1. half-Heusler IrZrSb, -2.4% biaxial strain parallel to (001): HSE03 calculated direct band gap 2.339 eV [lab value: unstrained IrZrSb (F-43m): smallest direct gap = 1.9 eV (powder, diffuse reflectance)]
2. PbBaSe2 (#166): r2SCAN density ρ 6.316 g/cm³, average nearest-neighbor distance 3.181 angstrom, a-axis lattice constant 4.545 angstrom, cell length c 22.16 angstrom, Ba-site bond length averaged over the 6 nearest neighbours 3.267 angstrom
3. Y4Se3SCl4 (#42), +1.5% shear deformation between [100] and [001]: rVV10 (remark: without LO-TO splitting) highest-frequency Γ mode without LO–TO splitting 271 cm^-1
4. AgYSeS (#8): HSE06 formation energy from the elements -1.49 eV/atom
5. Hg3S2Te (#119): PBEsol bulk elastic modulus 53 GPa
6. BeMgCsBr5 (#1): PBEsol mean atomic volume 32.6 Å^3/atom
7. ZnPt4La (#216): r2SCAN (remark: without LO-TO splitting) highest-frequency Γ mode without LO–TO splitting 234 cm^-1
8. NbMo2RuN4 (P3m1): PET-MAD-S 1.6 (machine-learned potential) bulk elastic modulus 275 GPa